Calculated properties

When Hf2TiC3 [P-3m1] is calculated with r²SCAN, the cell parameter a is 3.215 angstrom and the lattice parameter c is 7.847 angstrom.

When Li2VAlO4 [Pmmn] is calculated with PBEsol, the cell parameter a is 4.033 angstrom, the unit cell dimension b is 6.511 angstrom and the lattice parameter c is 5.898 angstrom.

When rock-salt LuBi [Fm-3m] is calculated with PBEsol, the cell parameter a is 6.131 angstrom, the ρ_calc is 11.07 g/cm3, the mean NN distance is 3.065 angstrom and the minimum distance between any two atoms is 3.065 angstrom. When it is measured, a = 6.14 Å (polycrystal, X-ray diffraction).

We ran PBE on rock-salt BaS [Fm-3m] and found that its cell parameter a is 6.426 angstrom. Measurements on it find a = 6.38 Å (cF8).

We ran r²SCAN on N_O (site 1 of 3) in HfGe3O8 [Cmmm] (x_N = 12.5%) and found that its cell parameter a is 6.364 angstrom, its unit cell dimension b is 6.493 angstrom, its lattice parameter c is 5.979 angstrom, its ⟨d⟩ from the doped site to its 3 NNs is 1.970 angstrom and its relative change in volume per atom is 1.689 %.

When HfZrO4 [Pc] is calculated with PBEsol, the cell parameter a is 5.027 angstrom, the unit cell dimension b is 5.230 angstrom and the lattice parameter c is 5.048 angstrom.

We ran PBEsol on Sb_Ti in SnTi2O6 [C2] (1 of 8 replaced) and found that its cell parameter a is 9.945 angstrom, its unit cell dimension b is 5.487 angstrom, its lattice parameter c is 6.145 angstrom, its ⟨d⟩ from the doped site to its 4 NNs is 1.967 angstrom and its relative change in volume per atom is -0.702 %.

When Ge_Ga in BaCu2Ga [R-3m] (x_Ge = 25%) is calculated with PBE, the cell parameter a is 4.325 angstrom, the lattice parameter c is 17.02 angstrom, the ⟨d⟩ from the doped site to its 6 NNs is 2.519 angstrom and the relative change in volume per atom is -0.659 %.

We ran PBE on ordered W0.4Mo0.6 [C2/m] and found that its cell parameter a is 13.07 angstrom, its unit cell dimension b is 4.478 angstrom, its lattice parameter c is 2.745 angstrom, its ρ_calc is 13.69 g/cm3, its mean NN distance is 2.742 angstrom and its conventional unit-cell parameter β is 98.02 degrees.

When RuNiAl2 [P4/mmm] is calculated with PBEsol, the cell parameter a is 2.971 angstrom, the lattice parameter c is 5.675 angstrom, the ρ_calc is 7.084 g/cm3, the mean NN distance is 2.534 angstrom and the minimum distance between any two atoms is 2.533 angstrom.

When Bi substituting for Ta (6-fold site) in Ta3CN2 [Cm] (1 in 18) is calculated with PBE, the cell parameter a is 5.258 angstrom, the unit cell dimension b is 9.317 angstrom, the lattice parameter c is 2.975 angstrom, the ⟨d⟩ from the doped site to its 6 NNs is 2.410 angstrom and the relative change in volume per atom is 3.249 %.

When FePt4Co3 [P-4m2] is calculated with PBE, the cell parameter a is 3.789 angstrom, the lattice parameter c is 7.573 angstrom, the ρ_calc is 15.47 g/cm3, the mean NN distance is 2.612 angstrom and the average distance d_avg from Co to the 12 nearest atoms is 2.660 angstrom.

We ran PBE on ordered Mg0.5Zn0.5F2 [P-421m] and found that its cell parameter a is 4.745 angstrom, its lattice parameter c is 6.275 angstrom, its ρ_calc is 3.896 g/cm3, its mean NN distance is 2.026 angstrom and its minimum distance between any two atoms is 2.020 angstrom.

We ran PBE on β-MoSi2 [P6222] and found that its cell parameter a is 4.618 angstrom and its lattice parameter c is 6.613 angstrom. Experimentally, it has a = 4.642 Å (CrSi2 type (C40), high-temperature).

We ran PBEsol on Li2GaPTe [P4/mmm] and found that its cell parameter a is 3.569 angstrom and its lattice parameter c is 7.692 angstrom.

We ran PBE on Ti_Ta in Ta2NbGe6 [C222] (1 of 8 replaced) and found that its cell parameter a is 5.002 angstrom, its unit cell dimension b is 8.659 angstrom, its lattice parameter c is 6.811 angstrom, its ⟨d⟩ from the doped site to its 10 NNs is 2.795 angstrom and its relative change in volume per atom is -0.185 %.

When xifengite (Fe5Si3) is calculated with PBEsol, the cell parameter a is 6.620 angstrom and the lattice parameter c is 4.621 angstrom. Experiment gives Fe5Si3 (P63/mcm) a = 6.755, c = 4.717 Å (Mn5Si3 type).

We ran PBEsol on In2Ga2AlP5 [R3m] and found that its cell parameter a is 3.971 angstrom, its lattice parameter c is 48.76 angstrom, its ρ_calc is 4.123 g/cm3, its mean NN distance is 2.390 angstrom and its minimum distance between any two atoms is 2.345 angstrom.

We ran PBE on Zr2In3Al3 [P-4m2] and found that its cell parameter a is 4.303 angstrom and its lattice parameter c is 8.636 angstrom.

We ran rev-vdW-DF2 on Fe_Pt (site 2 of 3) in Pt3SeS5 [P3m1] (x_Fe = 16.7%) and found that its cell parameter a is 3.578 angstrom, its lattice parameter c is 14.83 angstrom, its ⟨d⟩ from the doped site to its 6 NNs is 2.333 angstrom and its relative change in volume per atom is -1.536 %.

We ran r²SCAN on ordered Sr0.25Ca0.75F2 [Pm-3m] and found that its cell parameter a is 5.541 angstrom.

When Pd_Ni in NiSi2 [Fm-3m] (1 of 8 replaced) is calculated with PBE, the cell parameter a is 5.495 angstrom, the ⟨d⟩ from the doped site to its 8 NNs is 2.463 angstrom and the relative change in volume per atom is 2.857 %.

When Ge2CSi7 [P1] is calculated with r²SCAN, the cell parameter a is 3.710 angstrom, the unit cell dimension b is 5.246 angstrom and the lattice parameter c is 9.893 angstrom.

When PtSn4 [Ccce] is calculated with PBEsol, the cell parameter a is 6.426 angstrom, the unit cell dimension b is 11.36 angstrom, the lattice parameter c is 6.421 angstrom, the ρ_calc is 9.492 g/cm3, the mean NN distance is 2.787 angstrom and the average distance d_avg from Pt to the 8 nearest atoms is 2.792 angstrom. In the lab, it shows a = 6.418, b = 11.366, c = 6.384 Å (orthorhombic PtSn4, Ccce setting, diffraction refinement, on the paper's own axes).